DFT results

| Compound | Symmetry | System | Theory | Remark | Result | experimental value |
|---|---|---|---|---|---|---|
| Hf2 Se6 Zr1 | C2/m | Bi dopant on a Se site (next to 3 Hf), 1 of 36 replaced | r2SCAN+D3(BJ)-ATM | doubtful: the moment doesn't fit the electron count, so bands are partly filled on this k-mesh | total spin magnetic moment of the cell 0.556 Bohr magnetons; maximum spin magnetic moment on a single atom 0.154 Bohr magnetons | - |
| PbCa2F6 | P-3m1 | (10-10) surface, 6.8 Å film | r2SCAN+rVV10+SOC | doubtful: it includes the strain energy of another functional's geometry | γ_surf 0.78 J/m^2 | - |
| TaWO4 | Cmmm | (100) surface, 3.5 Å film | PBE | - | N(E) within ~0.2 eV of EF 0.634 states/eV per atom | - |
| Al1 In3 P4 | P-43m | - | r2SCAN | - | formation enthalpy -0.46 eV/atom | - |
| TiTaRu4Al2 | P4/mmm | - | PBEsol | doubtful | N(E) within ~0.4 eV of EF 0.463 states/eV per atom | - |
| In2 N8 Sc5 Y1 | R3m | S dopant on a N site (site 7 of 8), 1 of 24 replaced | r2SCAN | - | cell length a 3.277 Å; unit cell dimension c 63.74 Å; mean dopant-site bond length (CN = 6) 2.514 Å; ΔV_atom/V_atom 2.180 % | - |
| Cd1 Ge1 N2 | R3m | - | LDA | doubtful: it includes the strain energy of another functional's geometry | formation enthalpy 0.05 eV/atom | - |
| AgMg2GaS4 | Pmn21 | - | PBE0@PBE | - | calculated largest energy gap near the Fermi level 4.118 eV; calculated HOMO-LUMO energy gap ΔEHL 4.118 eV | - |
| HgZnSeTe | R3m | - | PET-OMAD-S (machine-learned potential) | - | softest optical mode frequency at q = 0 (negative if unstable) 27.66 1/cm | - |
| Cd3 Sc1 | P63/mmc | - | PBE | - | volume 21.8 Å³ per atom | volume = 21.05 Å³/atom (diffraction) |
| K4 O4 Pb1 | P-1 | - | HSE06 | - | calculated band gap 3.27 eV | - |
| Al3 Si1 Sn1 Y2 (010) | Cm | film 8.2 angstroms in thickness | r2SCAN | doubtful: it includes the strain energy of another functional's geometry | γ_surf 1.13 J/m^2 | - |